TaNbMo4P6 in Cm | PET-OMAD-S (machine-learned potential) | bulk modulus: 206 GPa
h-BN in P63/mmc | rVV10 | average volume per atom: 9.1 Å³ per atom; vs observed: volume 9.04 Å³/atom (diffraction)
MnFeCuO4 in Imma, orthorhombic | PET-OMat-S (machine-learned potential) (remark: doubtful: it relaxed to a cell whose proportions differ from the given one's by over 8%) | lowest zone-center optical phonon frequency (negative if imaginary): -45.82 cm^-1
InNi2Sb in P2_1, monoclinic, at 4 gigapascals | MACE-MPA-0 (machine-learned potential) | average volume per atom: 16.1 Å³ per atom
HgMg3S2Se2 in P3m1 | SevenNet-0 (machine-learned potential) | elastic stiffness constant C44: 12.51 GPa | Poisson's ratio (Hill): 0.353 | polycrystalline P-wave velocity: 4.137 km/s | transverse sound velocity v_t of the polycrystalline aggregate: 1.969 km/s | Debye temperature Θ_D from the average sound velocity: 222.4 K
GeTiO4 in Cmmm, orthorhombic | PBEsol | average volume per atom: 9.9 Å³ per atom
Y4SbO4Cl in P2/m | MACE-MPA-0 (machine-learned potential) | average volume per atom: 18.7 Å³ per atom
NaMo6Se8 in R-3, -2.4% biaxial strain in the (0001) plane | GFN1-xTB (tight binding) | near-Fermi-level density of states (DOS, window half-width ≈ 0.4 eV): 0.801 states/eV per atom | energy difference ΔE with respect to the unstrained lattice: 6.424 meV per atom | mean in-plane stress (negative in compression): -2.569 GPa
InTe, freestanding sheet | rSCAN | EA: 3.88 eV
InGaN2 in Cm, -1.5% uniaxial strain along [010] | PBEsol | distance from N to its farthest first-shell neighbor: 2.174 angstrom | average Poisson strain: 0.405 %
Mo2W5 in Fmmm, orthorhombic, +0.75% equibiaxial strain in (100) | PBE | distance from W to its farthest first-shell neighbor: 2.769 angstrom | strain perpendicular to the (100) plane: -0.487 %
NbW2VS8 in P3m1, trigonal, under biaxial strain of +2.25% in the (0001) plane, other dimensions fixed | PBE+D3(BJ) | largest local magnetic moment (spin contribution): 0.819 Bohr magnetons | energy difference ΔE with respect to the unstrained lattice: 13.98 meV per atom | mean in-plane stress (negative in compression): 5.648 GPa
SnS in F-43m, cubic | rev-vdW-DF2 | ΔE_f: -0.24 eV/atom; vs observed: SnS (Pnma): formation enthalpy -100 kJ/mol (298 K)
ordered Na1.5Li0.5ZnS2 in Imm2, orthorhombic, ε_[100] = +1.6%, uniaxial | MACE-MPA-0 (machine-learned potential) | average volume per atom: 21.4 Å³ per atom
antifluorite Li2Te | MS2 | reciprocal of the direction-averaged inverse hole effective mass: 0.497 m0
VMgSrO4 in I4mm, tetragonal, at 5 gigapascals | optB88-vdW | near-Fermi-level density of states (DOS, window half-width ≈ 0.2 eV): 0.314 states/eV per atom | spin polarization around the Fermi energy: 83.45 % | largest local magnetic moment (spin contribution): 0.755 Bohr magnetons
ordered Zr0.5Ti0.5TaSi2 in Pmm2, orthorhombic | LDA | near-Fermi-level density of states (DOS, window half-width ≈ 0.2 eV): 0.493 states/eV per atom
HgClI in P-4m2, tetragonal | GW (G₀W₀@PBE) | computed smallest direct gap: 1.483 eV
ZnSnS2, freestanding sheet | SCAN (remark: doubtful) | ionization energy: 6.23 eV
HfRu3 in Pm-3m | SCAN | average volume per atom: 14.9 Å³ per atom
pyrochlore Sn2La2O7 | PBE | computed band gap: 2.38 eV; vs observed: band gap 4.3 eV (pyrochlore)
In3NAs2 in Imm2, orthorhombic, +1% equibiaxial strain in (001) | PBEsol | computed band gap: 0.00 eV
ordered Hf0.5Ti0.5NiSn in Pmn2_1, orthorhombic | PBE | lowest zone-center optical phonon frequency (negative if imaginary): 80.83 cm^-1
GeSi2 in P3m1, -1% uniaxial strain along [0001] | LDA | average volume per atom: 20.1 Å³ per atom
PtIrS2Te2 in Cm, monoclinic, +0.75% equibiaxial strain in (001) | PBE+D3(BJ) | near-Fermi-level density of states (DOS, window half-width ≈ 0.2 eV): 0.288 states/eV per atom | energy difference ΔE with respect to the unstrained lattice: 0.837 meV per atom | mean in-plane stress (negative in compression): 0.900 GPa
B1 InN, +1.6% equibiaxial strain in (001) | r2SCAN | computed smallest direct gap: 1.162 eV; vs observed: unstrained InN (P63mc): band gap 0.7 eV (300 K, direct)
VHf in P-6m2, hexagonal, at the lattice parameters of TiV | r2SCAN | near-Fermi-level density of states (DOS, window half-width ≈ 0.2 eV): 1.399 states/eV per atom | average band velocity magnitude at E_F: 2.824 10⁵ m/s
Sn5C3Ge2 in R3m, rhombohedral, at 2.5 gigapascals | MACE-MPA-0 (machine-learned potential) | average volume per atom: 20.1 Å³ per atom
B2 AlCo, under biaxial strain of +1% in the (110) plane, other dimensions fixed | r2SCAN | lowest zone-center optical phonon frequency (negative if imaginary): 329.1 cm^-1
K2TaNbO6 in Pm | PBEsol | computed smallest direct gap: 2.164 eV
SnGeSi2S8 in P3 | r2SCAN | ΔE_f: -0.32 eV/atom
α-In2CdSe4 | PBEsol | computed band gap: 0.87 eV; vs observed: band gap 1.55 eV (photocurrent spectral response in a photoelectrochemical cell)